How well do first-principles methods describe tetragonal Na3PS4 (P-421c)?

### Band gap
| source | value | notes |
|---|---|---|
| r2SCAN0 | 4.41 eV | calculated |
| OFR2 | 2.29 eV | calculated |
| vdW-DF-cx | 2.18 eV | calculated |
| vdW-DF3-opt2 | 2.08 eV | calculated |
| RPBE | 2.44 eV | calculated |
| PBE0 | 4.17 eV | calculated |
| DFT (PBEsol) | 2.11 eV | calculated |
| revTPSS | 2.45 eV | calculated |
| BEEF-vdW | 2.39 eV | calculated |
| DFT-LDA | 1.96 eV | calculated |
| HSE06 hybrid DFT | 3.37 eV | calculated |
| rev-vdW-DF2 | 2.12 eV | calculated |
| r2SCAN meta-GGA | 2.68 eV | calculated |
| r2SCAN+D3(BJ) | 2.65 eV | calculated |
| expt. | 4.05 eV | powder, UV-vis diffuse reflectance |

### Lattice constant a
| source | value | notes |
|---|---|---|
| DFT (PBEsol) | 6.887 Å | calculated |
| HSE06 hybrid DFT | 6.974 Å | calculated |
| revPBE+D3 | 6.779 Å | calculated |
| DFT-LDA | 6.761 Å | calculated |
| r2SCANh | 6.921 Å | calculated |
| r2SCAN meta-GGA | 6.925 Å | calculated |
| vdW-DF2 | 7.064 Å | calculated |
| r2SCAN+D4 | 6.883 Å | calculated |
| r2SCAN0 | 6.912 Å | calculated |
| vdW-DF3-opt2 | 6.889 Å | calculated |
| LAK | 6.915 Å | calculated |
| OFR2 | 6.862 Å | calculated |
| PBE0 | 6.967 Å | calculated |
| DFT (PBE) | 7.004 Å | calculated |
| expt. | 6.952 Å | tetragonal, diffraction |
| expt. | 6.959 Å | 300 K, diffraction |
| expt. | 6.956 Å | tetragonal, powder XRD |